{"formula": "cubic Cs2Ge2Se5", "sg": "P-43m, #215", "xc": "HSE06 hybrid DFT", "calculated energy gap [eV]": 2.87}
{"formula": "trigonal InV6Se8", "sg": "P-3, #147", "xc": "r2SCAN meta-GGA", "calculated energy gap [eV]": 0.07}
{"formula": "hexagonal Mn4GaAlC2(20-21) slab", "sg": "P-6m2, #187", "xc": "r2SCAN meta-GGA", "surface energy σ [J m-2]": 1.65}
{"formula": "tetragonal BaSrLuSi2O2S4F3", "sg": "P-4m2, #115", "xc": "PBEsol, at the ground state's structure", "predicted Ce³⁺ 5d level position below the host CBM [eV]": 1.09}
{"formula": "orthorhombic PtGe2 (platinum digermanide)", "sg": "Cmce, #64", "case": "dilute solid solution of phosphorus", "xc": "r2SCAN meta-GGA", "dissolution energy of phosphorus [eV]": 0.52, "solution energy of P at the solubility limit [eV]": 1.20, "misfit volume of P [Å^3]": -1.5, "heat of solution at saturation minus that from the element [eV]": 0.68}
{"formula": "ScTe", "sg": "P63/mmc", "xc": "r2SCAN+rVV10", "formation energy per atom [eV atom⁻¹]": -1.32}
{"formula": "orthorhombic LiFeSb2O7", "sg": "C222_1, #20", "xc": "r2SCAN+U", "magnetic moment per atom [μB per atom]": 0.00}
{"formula": "monoclinic Co3NiGe4", "sg": "Pm, #6", "xc": "r2SCAN meta-GGA", "crystal density [g/cm3]": 8.35, "decomposition energy ΔEd (compound minus competing phases) [meV/atom]": 6, "E_coh per atom [eV atom⁻¹]": 4.43, "density of states at the Fermi level [per eV per atom]": 0.14}
{"formula": "Ruddlesden-Popper barium orthoplumbate(001) slab", "case": "slab: large", "xc": "the study of adsorption in HSE06 (starting from r2SCAN's structures)", "HSE06 adsorption energy of CO [eV]": -0.67}
{"formula": "triclinic LuScO3 (lutetium scandate)", "sg": "P-1, #2", "xc": "r2SCAN meta-GGA", "magnetic moment per atom [μB per atom]": 0.00}
{"formula": "orthorhombic LiAlC", "sg": "Fddd, #70", "xc": "r2SCAN meta-GGA", "formation energy per atom [eV atom⁻¹]": -0.19}
{"formula": "Ca10V6O25", "sg": "P-6", "case": "(11-21) surface", "xc": "r2SCAN+U", "surface energy σ [J m-2]": 0.80}
{"formula": "monoclinic Mg2As2O7 (magnesium pyroarsenate)", "sg": "C2, #5", "xc": "r2SCAN meta-GGA", "decomposition energy ΔEd (compound minus competing phases) [meV/atom]": -5}
{"formula": "rhombohedral Na3Ti8B18", "sg": "R-3m, #166", "xc": "r2SCAN+rVV10", "elongation of the equilibrium morphology": 1, "Wulff shape flatness": 8.49, "fraction of the Wulff shape covered by the predominant {hkl} family [%]": 80, "weighted surface energy γ̄ (Wulff shape) [J m-2]": 0.92}
{"formula": "rhombohedral LaOF", "sg": "R-3m", "xc": "HSE06 hybrid DFT", "calculated Eg^dir [eV]": 5.85, "calculated energy gap including spin-orbit interaction [eV]": 5.85}
{"formula": "low-temperature germanium(IV) sulfide", "sg": "Fdd2, #43", "experiment": "GeS2 (phase not stated): band gap = 3.4 eV", "xc": "HSE06 hybrid DFT", "calculated energy gap [eV]": 3.53}
{"formula": "rhombohedral Zr4Mn3Fe3Ni2", "sg": "R-3m, #166", "xc": "r2SCAN meta-GGA", "rigidity modulus [GPa]": 73, "modulus of elasticity in tension [GPa]": 181}
{"formula": "rhombohedral Ru4IrSi5", "sg": "R-3m, #166", "xc": "r2SCAN meta-GGA", "bulk modulus B [GPa]": 277}
{"formula": "otavite (cadmium carbonate)", "xc": "the study of doping limits (r2SCAN, against HSE06's band edges)", "p-type doping limit relative to the valence band maximum [eV]": 0.38, "upper limit of the Fermi level under n-type doping, measured down from the CBM [eV]": 0.51}
{"formula": "orthorhombic SrY2Se4", "sg": "Pnma, #62", "xc": "HSE06 hybrid DFT", "calculated energy gap [eV]": 2.21}
{"formula": "trigonal MnNi2CdSn", "sg": "P3m1, #156", "xc": "r2SCAN meta-GGA", "crystal density [g/cm3]": 8.25, "decomposition energy ΔEd (compound minus competing phases) [meV/atom]": 90, "E_coh per atom [eV atom⁻¹]": 3.48, "density of states at the Fermi level [per eV per atom]": 0.40}
{"formula": "orthorhombic CuSiAsS", "sg": "Pmn2_1, #31", "case": "H_i", "xc": "r2SCAN, against HSE06's band edges", "donor CTL below the CB minimum [eV]": 0.83, "acceptor ionization energy [eV]": 0.47, "deepest defect level measured from the nearest band edge [eV]": 0.47, "E_f(H_i⁺, EF = E_VBM) [eV]": 1.35}
{"formula": "MnZn5In11AlSn6Sb24", "sg": "P1", "xc": "r2SCAN meta-GGA", "formation energy per atom [eV atom⁻¹]": -0.17}
{"formula": "rhombohedral Mg15Zn4O19", "sg": "R-3, #148", "xc": "HSE06 hybrid DFT", "formation energy per atom [eV atom⁻¹]": -2.51}
{"formula": "hexagonal Hf4In3C2(0001) slab", "sg": "P-6m2, #187", "xc": "r2SCAN meta-GGA", "surface energy σ [J m-2]": 0.72}
{"formula": "tetragonal Ba2ZnN2(110) slab", "sg": "I4/mmm, #139", "xc": "r2SCAN meta-GGA", "remark": "on (110), C next to Ba, H to N", "DFT-r2SCAN energy of side-by-side CH4 dissociation products [eV]": 0.28}
{"formula": "Zn2Fe3RhO8", "sg": "P4332", "xc": "r2SCAN+U", "bulk modulus B [GPa]": 189}
{"formula": "cubic Sc3InO6(111) slab", "sg": "Ia-3, #206", "xc": "r2SCAN meta-GGA", "E_vac − E_VBM [eV]": 6.46}
{"formula": "trigonal Pb2Hf4N3", "sg": "P-3m1, #164", "xc": "r2SCAN meta-GGA", "magnetic moment per atom [μB per atom]": 0.00}
{"formula": "4H-tin(IV) sulfide", "xc": "r2SCAN+rVV10", "rigidity modulus [GPa]": 23, "modulus of elasticity in tension [GPa]": 57}
{"formula": "magnesium metagermanate ilmenite", "experiment": "density = 4.97 g/cm³ (ilmenite); MgGeO3 (Pbca): optical gap = 5.68 eV (polycrystal, 295 K, diffuse reflectance)", "xc": "HSE06 hybrid DFT", "calculated Eg^dir [eV]": 6.15, "calculated energy gap including spin-orbit interaction [eV]": 6.00, "crystal density [g/cm3]": 4.97, "decomposition energy ΔEd (compound minus competing phases) [meV/atom]": 14}
{"formula": "cubic LaCu3Ga2Rh2O12", "sg": "Pn-3, #201", "xc": "r2SCAN meta-GGA", "formation energy per atom [eV atom⁻¹]": -1.53}